Computed values

Within DFT-HSE06, sanmartinite (ZnWO$_{4}$) is found to have an average volume per atom of 11.1 A^3/atom. As measured, it has a volume of 11.03 Å³/atom (diffraction).